Simulation summary

According to HSE, monoclinic Ag2 S3 Se1 Sn1 Zn1 (Cm) has a theoretical smallest direct gap of 1.165 eV and a harmonic average of the effective mass of holes over crystal directions of 0.382 m_0.
According to RS-DDH, rhombohedral Mg1 O2 Zn1 (R-3m) (+3.6% shear strain between [0001] and [11-20]) has a theoretical smallest direct gap of 5.487 eV. Experiment gives Mg1 O2 Zn1 (alloy, P63mc) a band gap of 4.5 eV (film).
At the GGA-PBEsol level, hexagonal Li1 O1 (P-6m2) shows a theoretical smallest direct gap of 2.215 eV. Measurements on Li1 O1 (P63/mmc) find an optical gap of 3.0 eV (powder, 295 K, UV/Vis diffuse reflectance).
According to r²SCAN+rVV10, orthorhombic Ba1 Ca1 F6 Sr1 (Imm2) has a theoretical smallest direct gap of 7.344 eV.
According to GGA-PBEsol, BaCaHf2O6 (Imm2) (on the lattice of SrCaHf2O6) has a theoretical smallest direct gap of 4.058 eV.
At the r²SCAN level, tetragonal Be1 Cd1 O2 (I-42d) (at 3 GPa) shows a theoretical smallest direct gap of 2.045 eV.
At the HSE level, orthorhombic Cd4 S2 Se3 Zn1 (Imm2) shows a theoretical smallest direct gap of 1.776 eV.
According to HSE, Ti2Zr3S4Se6 (P3m1) (remark: doubtful) has a theoretical smallest direct gap of 0.314 eV.
At the SCAN0 level, rhombohedral Cd1 I1 Li1 Se1 (R3m) shows a theoretical smallest direct gap of 3.266 eV.
According to B1WC, Li2ZrF6 (P-31m) has a theoretical smallest direct gap of 8.895 eV.
At the DD-r²SCANH level, orthorhombic S1 Se1 Si1 (Ima2) (at 2 GPa) shows a theoretical smallest direct gap of 4.207 eV.
At the HSE level, orthorhombic Cs3 F1 H2 (Immm) shows a theoretical smallest direct gap of 3.827 eV.
According to HSE06+D3(BJ), BiS2 (C2/m) has a theoretical smallest direct gap of 1.859 eV.
At the HSE level, calcite (CaCO3) (+0.75% biaxial strain in the (10-10) plane) shows a theoretical smallest direct gap of 7.243 eV.
At the PBEsol0 level, rhombohedral In1 O3 Sc1 (R-3) shows a theoretical smallest direct gap of 5.715 eV.
At the HSE level, trigonal Br3 Li6 N1 (P-3m1) (on the lattice of Li6NCl3) shows a theoretical smallest direct gap of 3.758 eV.
At the ωB97X level, zinc-blende GaAs (+1% biaxial strain in the (110) plane) shows a theoretical smallest direct gap of 5.237 eV. Experiment gives unstrained GaAs (F-43m) a band gap of 1.42 eV (298 K, direct).
According to HSE, monoclinic Pb5 Se4 Te1 (C2/m) has a theoretical smallest direct gap of 0.884 eV.
According to HSE, orthorhombic Ba2 F6 Pb1 (Immm) (+0.8% biaxial strain in the (010) plane) has a theoretical smallest direct gap of 6.740 eV, an energy difference ΔE with respect to the unstrained lattice of 0.772 meV atom⁻¹ and an average in-plane stress (tensile positive) of 0.805 GPa.
At the HISS+SOC level, rhombohedral Sb1 Se3 Sn1 (R-3) (remark: doubtful: the gap is so narrow that the bands may be crossed or inverted) shows a theoretical smallest direct gap of 0.098 eV.
At the DSH level, tetragonal Mg1 Te1 (P4_2/mnm) shows a theoretical smallest direct gap of 3.790 eV. Experiment gives Mg1 Te1 (F-43m) a band gap of 3.6 eV.
At the HSE level, K2TlVSe4 (I-42m) (at 1.5 GPa) shows a theoretical smallest direct gap of 2.167 eV.
At the mBJ level, trigonal Cd1 S7 Se1 Zn7 (P3m1) shows a theoretical smallest direct gap of 2.134 eV.
At the HSE level, HfZrO4 (Cmmm) (at 12 GPa) shows a theoretical smallest direct gap of 5.386 eV.